DFT results

1. fcc Cu: rev-vdW-DF2 isotropic shear modulus 52.0 GPa, polycrystalline elastic modulus E 140 GPa, orientation-averaged Poisson's ratio 0.343, elastic stiffness c11 185 GPa, elastic stiffness c12 130 GPa, elastic stiffness c13 130 GPa; vs experiment: shear modulus = 44 GPa (approximate), Young's modulus = 130 GPa (fcc), Poisson's ratio = 0.33 (fcc, approximate), C11 = 169 GPa, C12 = 123 GPa (fcc, single crystal, 298 K)